{"compound": "AuAgPd2In2", "space_group": "P3m1", "system": "(0001) plane strained biaxially by +2%", "method": "r²SCAN", "computed band gap [eV]": 0.00}
{"compound": "WRh2Co", "space_group": "Ama2", "method": "r²SCAN", "magnetization M [μB/atom]": 0.28}
{"compound": "ScAg5As", "space_group": "P4/mmm", "method": "GGA-PBEsol", "density of states N(E) averaged over approximately EF ± 0.2 eV [states/eV per atom]": 0.535, "G_Hill [GPa]": 22.94, "Young's modulus (Voigt–Reuss–Hill average) [GPa]": 63.70, "c11 [GPa]": 119.2, "c12 [GPa]": 75.45, "c13 [GPa]": 88.45}
{"compound": "Pb5HgSeTe5", "space_group": "P3m1", "method": "LAK", "remark": "doubtful: it includes the strain energy of another functional's geometry", "ΔEf [eV atom⁻¹]": -0.37}
{"compound": "FePt3", "space_group": "P4/mmm", "experiment": "FePt3 (Pm-3m): volume 14.42 Å³/atom (diffraction)", "method": "r²SCAN", "mean atomic volume [Å3/atom]": 14.6}
{"compound": "C3H12AlN", "space_group": "R3m", "system": "(11-20) plane strained biaxially by +2.4%", "method": "DFT-LDA", "strain-induced change in total energy [meV atom⁻¹]": 0.027, "average in-plane stress (tensile positive) [GPa]": 0.042}
{"compound": "carbon subsulfide", "space_group": "Cmce", "method": "r2SCAN+D3(BJ)", "ΔEf [eV atom⁻¹]": 0.54}
{"compound": "In4Ga2Se5S", "space_group": "P3m1", "method": "TASK", "hole effective mass (harmonic mean over directions) [mₑ]": 0.429}
{"compound": "ordered Ta0.125Nb0.875", "space_group": "I4/mmm", "method": "GGA-PBEsol", "K0 [GPa]": 186}
{"compound": "Ga2AlN2P", "space_group": "P3m1", "system": "pressure: 10 GPa", "method": "r2SCAN+rVV10", "computed band gap [eV]": 0.00}
{"compound": "MoCoPd2", "space_group": "P4/mmm", "method": "GGA-PBEsol", "mean atomic volume [Å3/atom]": 13.6}
{"compound": "Y3Ru2Al", "space_group": "P4/mmm", "method": "HSE12s+SOC", "computed band gap [eV]": 0.00}